According to PBE, Co2SSb2O in Pm (+1.5% biaxial strain in the (010) plane, other dimensions held) has an average nearest-neighbor distance ⟨dNN⟩ of 2.236 Å, a minimum first-shell distance around S of 2.241 Å and a first-shell S bond distance (max.) of 2.509 Å. According to PBEsol, strontium hafnium titanium oxide (Sr2HfTiO6) in I4/m has a volume per atom of 13 Å³/atom. At the PET-OMat-S (machine-learned potential) level, chromium silicide (Cr3Si) in Fm-3m (remark: without LO-TO splitting) shows an ω_max(Γ) of 365 cm⁻¹. According to MACE-MPA-0 (machine-learned potential), Nb2 O9 Te2 in Fdd2 (remark: without LO-TO splitting) has an ω_max(Γ) of 893 cm⁻¹. According to PBE, dysprosium cobalt boride (Dy2Co7B3) in P6/mmm has a volume per atom of 12 Å³/atom. Experiment gives it a volume of 11.73 Å³/atom (diffraction). At the GW (G0W0@PBEsol) level, Ga4 S1 Se2 Te1 in P3m1 (+3% (0001) biaxial strain) (remark: doubtful: the gap is so narrow that the bands may be crossed or inverted) shows a calculated Eg of 0.1 eV. At the MACE-MPA-0 (machine-learned potential) level, Hf1 O6 Pb1 Sn1 Sr1 in Pmmm (under 6 GPa) (remark: without LO-TO splitting) shows an ω_max(Γ) of 815 cm⁻¹. According to MACE-MPA-0 (machine-learned potential), calcium aluminum tantalum oxide (Ca2AlTaO6) in P4/mmm has an incompressibility of 180 GPa. According to SevenNet-0 (machine-learned potential), Se3 Te1 Ti4 in P-6m2 (remark: without LO-TO splitting) has an ω_max(Γ) of 254 cm⁻¹. At the PBE level, ruthenium vanadium oxide (RuV3O8) in Cmmm ([001] axis strained uniaxially by -1%) (remark: doubtful) shows a net spin moment of 0.1 μB/atom. At the PET-OMAD-S (machine-learned potential) level, Al1 As2 Ga2 P1 in I-4m2 (-3.6% (100) biaxial strain) shows an E(ε) − E(0) of 26.31 meV atom⁻¹ and a mean in-plane normal stress in the tension-positive convention of -5.460 GPa. At the PBEsol level, CeAlGe in I41md (+1.5% uniaxial strain along [100]) shows a density of electronic states g(E) within roughly 0.2 eV on either side of the Fermi level of 2.189 states/eV per atom, a spin polarization P close to the Fermi level of 77.69 %, a maximum spin magnetic moment on a single atom of 0.702 μB, an E(ε) − E(0) of 1.176 meV atom⁻¹ and a uniaxial stress (+ tensile, − compressive) of 1.183 GPa. According to PBEsol, GeSb2S4 in I-4m2 (on the lattice of GeSb2Se4) has an average nearest-neighbor distance ⟨dNN⟩ of 2.757 Å and an average first-shell bond length around the S site of 2.805 Å. According to PET-OMat-S (machine-learned potential), L12 ScAl3 has a volume per atom of 17 Å³/atom. According to PBE, IrPt3Si4 in Pm (-2.4% biaxial strain in the (010) plane) has a volume per atom of 15 Å³/atom. At the HSE06@PBE level, Ga4Al2P3As3 in P3m1 shows a calculated Eg of 1.6 eV. At the GFN1-xTB (tight binding) level, As1 Ga4 P3 in Amm2 (under 1.5 GPa) shows a volume per atom of 22 Å³/atom. At the PBE level, cubic HfO2 (remark: without LO-TO splitting) shows an ω_max(Γ) of 572 cm⁻¹. Measurements on HfO2 (monoclinic, P21/c) find a highest zone-centre phonon of 774 cm⁻¹ (highest Raman-active mode, Raman spectroscopy). According to LDA, Ge1 O4 Zr1 in R-3m (+1.2% [1-100]/[0001] shear strain) has an E(ε) − E(0) of 0.164 meV atom⁻¹ and a stress in shear of 0.171 GPa. At the PBEsol level, vanadium tungsten oxide (VWO4) in I-4m2 shows a C33 of 301.6 GPa, a C44 of 61.03 GPa, a ν_VRH of 0.255, a polycrystalline longitudinal sound velocity of 6.811 km s⁻¹, a polycrystalline shear wave velocity of 3.908 km s⁻¹ and a Debye temperature from elastic constants of 596.3 K. According to PBEsol, Ti2CuAl in P4/mmm (+0.5% biaxial strain in the (001) plane) has a calculated Eg of 0.0 eV. According to PBEsol, NaBiTi2O6 in P4mm (remark: doubtful: it relaxed to a cell whose proportions differ from the given one's by over 8%) has a volume per atom of 12 Å³/atom. At the rev-vdW-DF2 level, TaSSe in P63mc (remark: doubtful: it includes the strain energy of another functional's geometry) shows a ΔHf of -1.0 eV/atom. According to PBE+D3(BJ), Al1 As4 B1 Ga2 in Pm ([100] axis strained uniaxially by +1.5%) has a me* of 0.20 m_0.